Simulation summary

Crystal, Space group, Case, Theory, Remark, Result, measured
Ni2InSbO6, R3, -, r2SCAN meta-GGA, -, largest atomic moment 1.62 μB; magnetisation 0.00 T; lead of parallel spins over the best other order -35 meV per magnetic atom, "ordered moment = 1.89 μB (trigonal corundum-related Ni3TeO6 type, for Ni, 1.7 K, neutron powder diffraction)"
Ti2GeSi3, C2221, (131) surface, DFT (PBEsol), -, surface energy 1.87 J/m², -
Y2Sc2Ge2O, I4/mmm, -, r2SCAN meta-GGA, -, net magnetic moment 0.23 μB per atom, -
Dy2O2S, P-3m1, -, HSE06 hybrid DFT, 4f levels left out, theoretical band gap 4.09 eV, -
lanthanum lutetium oxide (LaLuO3), Pnma, (100) facet, "band alignment (HSE06, as a correction to r²SCAN)", -, barrier for electrons from GaN by HSE06 3.07 eV; barrier for holes from GaN by HSE06 0.09 eV; limiting barrier from GaN by HSE06 at the most stable face 0.09 eV, -
YOsB4, Pbam, (081) facet, r²SCAN+rVV10, -, surface energy 2.92 J/m², -
ZnBeO2, I-42d, neutral vacancy on the O sublattice, HSE06 hybrid DFT, -, change of the net moment by a vacancy 0.00 μB, -
arsenic(II) sulfide (As4S4), C2/c, (11-1) facet, r²SCAN+rVV10, -, surface energy 0.16 J/m², -
PrThCo4, R3m, -, r2SCAN meta-GGA, -, density 10.21 g/cm³; energy above competing phases 112 meV/atom; states at Fermi level 0.54 per eV per atom, -
Cs2CaTe2, Ibam, -, r2SCAN meta-GGA, -, density 3.68 g/cm³; energy above competing phases 33 meV/atom; cohesive energy 3.09 eV/atom, -
Hf3Al4C6, R-3m, -, r2SCAN meta-GGA, -, volume 11.9 Å³ per atom, -
HfCrB4, Pbam, -, r2SCAN meta-GGA, the magnetic order is undecided, net magnetic moment 0.21 μB per atom, -
AgCuAl2S4, I-42m, -, G0W0@r²SCAN, -, theoretical band gap by G0W0 2.53 eV, -
MnNb8Mo3O32, P1, -, r2SCAN meta-GGA, the magnetic order is undecided, largest atomic moment 0.72 μB; magnetisation 0.02 T; lead of parallel spins over the best other order 0.0 meV per magnetic atom, -
Cr2Si2O7, C2/m, (110) facet, r2SCAN meta-GGA, -, surface energy 1.24 J/m², -
MnGa35N36, Cm, (100) surface, r2SCAN meta-GGA, may be polar, surface energy 1.83 J/m², -
Ti3NbAs2, I4mm, -, r2SCAN meta-GGA, -, volume 16.1 Å³ per atom, -
Y4Sb3Se, R-3m, -, r2SCAN meta-GGA, -, formation energy -1.56 eV per atom, -
Cs2PbBi2, C2/m, -, r²SCAN+rVV10, -, volume 43.7 Å³ per atom, -
Cu2HgSiTe2Se2, C2, -, r2SCAN meta-GGA, -, shear modulus 25 GPa; Young's modulus 65 GPa, -
Cu4Au5, I4/mmm, -, r2SCAN meta-GGA, -, formation energy -0.03 eV per atom, -
CdAsP, I212121, -, HSE06 hybrid DFT, -, formation energy -0.13 eV per atom, -
CuAlP2S6, R3, -, HSE06 hybrid DFT, -, theoretical least direct gap 3.39 eV, -
TaPd2, Immm, "(001) facet, slab: large", "learned potential, on a structure that it relaxed and DFT didn't", -, "adsorption energy of O by a learned potential, on a structure that it relaxed and DFT didn't -0.89 eV", -
Ta2GaC MAX phase, -, Si in an interstitial position, r2SCAN meta-GGA, -, binding energy of one added Si atom -1.71 eV; volume that one added Si atom takes up 7.4 Å³; change of the cell's net moment with one Si atom added 0.00 μB, -
PdSc8In7F48, P-1, -, HSE06 hybrid DFT, -, theoretical band gap 2.91 eV, -
Sc3Cu2Ga, P-3m1, (11-20) surface, r2SCAN meta-GGA, "on (11−20), with the saddle 1.13 eV below the gas", barrier to splitting gaseous H2O in r2SCAN 0.00 eV, -
calcite-type GaBO3, R-3c, (10-14) surface, r2SCAN meta-GGA, -, ionization potential 7.76 eV, -
Th5Ge3, P63/mcm, -, r2SCAN meta-GGA, -, bulk modulus 84 GPa, -
Na2ZnSnO4, P2/m, -, "the study of doping limits (r²SCAN+rVV10, against HSE06's band edges)", -, n-type doping limit below the conduction-band bottom -0.006 eV; p-type doping limit above the valence-band top 0.66 eV, -
CdInSbTe, Pmm2, -, G0W0@r²SCAN, -, theoretical band gap by G0W0 0.61 eV, -
quaternary Heusler VFeCoAl, -, "neutral vacancy on the Co sublattice, Co-rich conditions", r2SCAN meta-GGA, -, formation energy 1.75 eV, -